Computed values

| compound | symmetry | system | functional | remark | result | experiment |
|---|---|---|---|---|---|---|
| In₇GaSe₅S₃ | P3m1 | - | r2SCAN+rVV10 | - | calculated smallest direct gap 0.794 eV | - |
| InAl₃As₃P | Amm2 | - | PBE0 | - | calculated smallest direct gap 2.536 eV; median ħω of optical transitions 5.795 eV | - |
| Na3TeF | Pm-3m | +1% biaxial strain in the (001) plane | DFT-r2SCAN | - | calculated smallest direct gap 3.192 eV | - |
| LiAuH₂ | R3̄m | - | QSGW | - | calculated smallest direct gap 1.631 eV | - |
| Sr2CaSn3O9 | Pm | - | DFT-r2SCAN | - | calculated smallest direct gap 2.889 eV | - |
| Na₃Sr₃Sb₂Bi | P6̄2m | - | DFT-HSE06 | - | calculated smallest direct gap 1.211 eV; hole effective mass m_h* harmonically averaged over directions 0.271 m₀ | - |
| MgZnCo₄S₈ | F4̄3m | (111) in-plane biaxial strain of -1% | evGW@r2SCAN | - | calculated smallest direct gap 1.790 eV | - |
| LaYTa₂O₈ | P2 | +2.4% [010]/[001] shear strain | DFT-HSE06 | - | calculated smallest direct gap 5.831 eV; strain energy per atom 1.424 meV per atom; shear stress τ 1.478 GPa | - |
| HfZrN2O | I4mm | - | DFT-PBEsol | - | calculated smallest direct gap 2.037 eV | - |
| Pb4Bi4Se5Te5 | Pm | +0.8% biaxial strain in the (001) plane | HSE06@PBE | - | calculated smallest direct gap 0.987 eV | - |
| YSiTe₃ | P3̄1m | - | AK13 | - | calculated smallest direct gap 1.772 eV | - |
| Bi3NbO7 | C2221 | +2.4% biaxial strain in the (010) plane, other dimensions held | DFT-HSE06 | - | calculated smallest direct gap 3.197 eV | - |
| monoclinic AlNbO₄ | - | +3% [100]/[010] shear strain | DD-RSH-CAM | - | calculated smallest direct gap 7.082 eV | - |
| Ge₂N₂O | Cmc2₁ | - | PBE0@PBE | - | calculated smallest direct gap 5.168 eV | - |
| CsRbAgBi | Ama2 | - | DFT-HSE06 | - | calculated smallest direct gap 1.250 eV; G_Hill 5.58 GPa; Hill Young's modulus E_H 14.71 GPa; energy per atom referenced to the P21/m structure 5.38 meV per atom; Poisson's ratio (Voigt–Reuss–Hill average) 0.317; isotropic aggregate V_P 2.012 km s⁻¹ | - |
| CsRbAgSb | P2₁/m | - | rev-vdW-DF2 | - | calculated smallest direct gap 1.117 eV | - |
| Sr3SnTe4 | Pmm2 | +2% uniaxial strain along [001], other dimensions held | DFT-HSE06 | - | calculated smallest direct gap 1.338 eV; strain energy per atom 2.375 meV per atom; longitudinal stress in uniaxial tension (+) or compression (−) 1.058 GPa | - |
| RbInI₄O₁₂ | C2 | (001) in-plane biaxial strain of -0.5% | DFT-PBEsol | - | calculated smallest direct gap 3.114 eV | - |
| Al₂SiO₅ | Pnnm | external pressure of 8 GPa | DFT-PBEsol | - | calculated smallest direct gap 5.086 eV | Al2SiO5 (andalusite, Pnnm) at ambient pressure: band gap = 9.2 eV (300 K, normal-incidence specular reflectance) |
| Au2InAsSe4 | I-4 | on the lattice of Au2GaAsSe4 | HSE12s | - | calculated smallest direct gap 1.146 eV | - |
| Li₂ZnBr₂I₂ | P1 | uniaxial strain ∥ [010]: -1% | DFT-HSE06 | - | calculated smallest direct gap 4.543 eV; hole effective mass m_h* harmonically averaged over directions 1.220 m₀; strain energy per atom 0.097 meV per atom; longitudinal stress in uniaxial tension (+) or compression (−) -0.102 GPa | - |
| Cr₂MoS₂Se₄ | P3m1 | - | vdW-DF-cx | - | calculated smallest direct gap 0.765 eV | - |
| Cu2ZnSnS4 | I-42m | +2.25% uniaxial strain along [110], other dimensions held | DFT-HSE06 | - | calculated smallest direct gap 1.213 eV; strain energy per atom 2.986 meV per atom; longitudinal stress in uniaxial tension (+) or compression (−) 2.666 GPa | - |
| ZrPt₂Se₆ | C2/m | (001) in-plane biaxial strain of +1.2% | HSE06+D3 | - | calculated smallest direct gap 1.203 eV; hole effective mass m_h* harmonically averaged over directions 0.467 m₀ | - |
| C₂₆H₁₀N₄ | P1̄ | external pressure of 6 GPa | r2SCAN+rVV10 | doubtful: the cell isn't fully relaxed | calculated smallest direct gap 0.404 eV | - |
| Cs2InBiBr6 | Fm-3m | -1% biaxial strain in the (001) plane | B3LYP | - | calculated smallest direct gap 1.651 eV | - |
| Sn₃Zn₃Se₅Te | P3m1 | - | Hartree-Fock | - | calculated smallest direct gap 5.518 eV | - |
| Y₂AlInN₄ | Cmmm | - | HLE17 | - | calculated smallest direct gap 0.808 eV | - |
| TaO₂ | I4₁/a | +4.5% [110]/[001] shear strain | DFT-r2SCAN | - | calculated smallest direct gap 0.828 eV | TaO2 (P42/mnm): band gap = 0.3 eV (film, spectroscopic ellipsometry) |
| C₃HBrTe₃ | P2₁/c | external pressure of 4 GPa | HSEsol+SOC | - | calculated smallest direct gap 1.384 eV | - |
| InGaZnO₄ | R3m | - | DFT-HSE06 | - | calculated smallest direct gap 2.959 eV | InGaZnO4 (R-3m): band gap = 3.5 eV (single crystal) |
| wolframite-type GaTaO₄ | P2/c | (001) in-plane biaxial strain of +3% | r2SCANh | - | calculated smallest direct gap 5.006 eV | - |